Benchmark for eta-carbide Mo6Ni6C

Debye temperature
- calculated, r²SCAN: 526 K
- lab: 504 K (calorimetric, T^3 term of low-temperature specific heat)

Lattice constant a
- calculated, GGA-PBE: 10.89 Å
- lab: 10.894 Å (powder, 295 K, X-ray diffraction)
- lab: 10.893 Å (eta (filled Ti2Ni type))